Simulation summary

* AgLaPt2Al2 [P-3m1]: HSE06 volume 19.4 Å3/atom
* BaFRbTe [P4/nmm]: PBEsol electron band mass 0.59 m_0
* Nb-Cr compound Nb3Cr2 [I4/mmm]: r2SCAN D(E) averaged from about 0.2 eV below to about 0.2 eV above EF 1.006 states/eV per atom
* copper zirconium telluride (Cu2ZrTe3) [P2_1/m]: LDA calculated band-gap energy 0.00 eV
* Mg-Sc-Ni compound Mg4Sc5Ni [P4/mmm], +2% uniaxial strain along [001]: HSE06 D(E) averaged from about 0.2 eV below to about 0.2 eV above EF 0.586 states/eV per atom, strain energy 1.321 meV/atom, uniaxial stress σ (positive in tension) 0.864 GPa
* U-V compound UV2 [Fd-3m], +4.5% uniaxial strain along [001], other dimensions held: HISS calculated band-gap energy 0.00 eV
* carbon dioxide [Pa-3]: optB88-vdW volume 13.6 Å3/atom [measured: volume = 14.82 Å³/atom (150 K, diffraction)]
* mercury zinc telluride (Hg2Zn3Te5) [R3m]: r2SCAN volume 31.3 Å3/atom
* AgHg2InS2Se2 [Fmm2]: r2SCAN lattice parameter a 8.530 Å, unit cell dimension b 8.540 Å, c lattice constant 11.88 Å, volumetric mass density 6.495 g/cm^3, avg. NN distance rNN 2.551 Å
* sodium silver chloride (Na2AgCl) [Cmcm]: SevenNet-0 (machine-learned potential) B0 17 GPa
* Al3As4Ga4P3 [Imm2]: BLYP+D3(BJ) electron band mass 0.15 m_0
* Zr-Os-Ru compound Zr8OsRu [P-1]: PET-OMat-S (machine-learned potential) volume 20.8 Å3/atom
* Fe4CoNi2 [Fmm2], +1% biaxial strain in the (001) plane: r2SCAN volume 11.4 Å3/atom
* U-Sn compound USn [R-3m]: optB86b-vdW D(E) averaged from about 0.2 eV below to about 0.2 eV above EF 2.218 states/eV per atom, ⟨vF⟩ 2.227 10⁵ m/s, DOS spin polarization near EF 62.65 %, maximum local spin moment 1.933 μB, ΔE relative to P4/mmm -16.14 meV/atom
* magnesium mercury beryllium sulfide (MgHg2Be2S5) [I-4m2]: PBEsol heat of formation -0.71 eV/atom
* Co-Ni-Sn compound Co2NiSn [P4/mmm]: GAM (remark: doubtful) heat of formation -0.06 eV/atom